Calculations on YIr3C (Pm-3m) with DFT (PBEsol) yield an E_f of -0.2 eV atom⁻¹. Calculations on monoclinic titanium monoxide with r2SCAN+rVV10 yield a mean atomic volume of 11 Å³/atom. Experiment gives it a volume of 10.80 Å³/atom (diffraction).